DFT results

Within DFT-PBEsol, Cu$_2$SiSe$_3$ in Cc is found to have an average volume per atom of 20.3 Å³/atom.

RbSb$_2$Se$_4$ in P-1 was studied in DFT-HSE06, where its average volume per atom equals 32.6 Å³/atom.

GaCuOS in P2$_1$/c was studied in DFT-HSE06, where its average volume per atom equals 17.2 Å³/atom.

ordered Sr$_{0.75}$Ca$_{0.25}$ZnO$_2$ in Pm was studied in DFT-PBEsol, where its average volume per atom equals 13.2 Å³/atom.

Within WC, ordered Mo$_{0.5}$W$_{0.5}$O$_3$ in P4mm is found to have an average volume per atom of 14.0 Å³/atom.

CdGeTeO$_6$ in P312 was studied in r2SCAN+rVV10, where its average volume per atom equals 11.8 Å³/atom.

AgNa$_3$Fr$_4$S$_4$ in C2/m was studied in DFT-r2SCAN, where its average volume per atom equals 36.5 Å³/atom.

Cu$_2$Ta in P6/mmm was studied in r2SCAN+SOC, where its average volume per atom equals 13.5 Å³/atom.

Within DFT-PBEsol, Zr$_5$HfN$_5$ in C2/m is found to have an average volume per atom of 12.8 Å³/atom.

Within DFT-r2SCAN, tetragonal dichromium boride is found to have an average volume per atom of 9.2 Å³/atom. Experimentally, it has a volume of 9.67 Å³/atom (diffraction).

ordered Mg$_{0.4}$Cd$_{0.6}$S$_{0.8}$Se$_{0.2}$ in R3m was studied in PET-OMAD-S (machine-learned potential), where its average volume per atom equals 24.5 Å³/atom.

Lu$_4$Ba$_3$O$_9$ in R32 was studied in DFT-HSE06, where its average volume per atom equals 16.4 Å³/atom. As measured, Lu4Ba3O9 (R3) has a volume of 16.24 Å³/atom (diffraction).

Nb$_3$B$_2$ in P4/mbm was studied in DFT-HSE06, where its average volume per atom equals 12.5 Å³/atom.

Within DFT-HSE06, Al$_3$PdCaSr$_2$Ge$_2$ in Amm2 is found to have an average volume per atom of 22.2 Å³/atom.

PbIn$_3$Pd$_2$ in Fmm2 was studied in DFT-PBEsol, where its average volume per atom equals 20.6 Å³/atom.

Ru$_2$LaGeN in Cmcm was studied in DFT-r2SCAN, where its average volume per atom equals 16.3 Å³/atom.